DFT results

ZrO2 in P42/nmc, (100) surface, 9.1 Å film by LDA -> electron affinity 2.9 eV [experiment: ZrO2 (phase not stated): electron affinity 2.07 eV]
1:2 ordered perovskite barium magnesium niobium oxide, substitutional titanium impurity at the niobium site, 25% Ti by LAK (remark: doubtful: the cells may be in different spin or electronic states, so their differences needn't come from the stated change) -> net spin moment of the cell 1 μB, largest spin moment on one atom 0.137 μB
SnGeSSe in Pmc21 by LDA -> volume 23 Å³/atom
PtSi2Ta(100) in Pmn2_1, #31, 5.2 Å film by PBEsol -> surface energy 2.0 J/m2
ordered In0.5Ga0.5Te0.5Se0.25S0.25, 2D sheet by PBE -> mean distance to the nearest neighbour 2.548 Å, height between the outermost atoms 5.470 Å, lattice constant a 4.064 Å, lattice constant b 7.006 Å, mean distance from In to its 4 nearest neighbours 2.721 Å, mean distance from Ga to its 4 nearest neighbours 2.598 Å
antifluorite dipotassium hexabromoplatinate(111), 12.2 Å film by r2SCAN -> mean distance to the nearest neighbour 2.713 Å, distance between the film's outermost nuclei 8.862 Å, shortest distance between two atoms 2.483 Å
CrGaS2Br2 in Pmm2 by PBE -> calculated band gap 0.5 eV
Bi3S2SbSe3Te in Cm, #8, 2D sheet, 1 layer by r2SCAN+D3(BJ) -> cleavage energy 0.3 J/m2
Ag2In3 in P-3m1 by PET-OMat-S (machine-learned potential) (remark: without LO-TO splitting) -> highest zone-center phonon 145 cm-1
vanadium(IV) selenide in P-3m1, #164, 2D sheet, 1 layer by PBE+D3(BJ) -> mean distance to the nearest neighbour 2.479 Å, height between the outermost atoms 3.186 Å, lattice constant a 3.291 Å
elemental ruthenium in Cmcm, #63 by PBE -> volume 14 Å³/atom [experiment: Ru (P63/mmc): volume 13.55 Å³/atom (diffraction)]
ordered Ga0.4Al0.6P0.6As0.4(010) in Cm, #8, 3.9 Å film by PET-OMAD-S (machine-learned potential) -> surface energy 0.7 J/m2
HfZrS3Te in Cm, sheet, 2 layers by r2SCAN+D3(BJ) (remark: doubtful) -> ionization potential 5.2 eV
aluminium nitride(10-10), 16.2 Å film by PBE -> calculated smallest direct gap 2.982 eV [experiment: bulk AlN (wurtzite, P63mc): band gap 6.2 eV (298 K)]
ordered Cd0.5Zn0.5Te in R3m, #160, neutral vacancy on the tellurium sublattice (next to 3 Cd and 1 Zn), 28-atom cell, from the pure elements by LDA (remark: doubtful: it includes the strain energy of another functional's geometry) -> formation energy 2.7 eV
AlAuSe2 in Pmn2_1, #31, 2D sheet, 1 layer by SevenNet-0+D3(BJ) (machine-learned potential) -> formation energy -0.3 eV/atom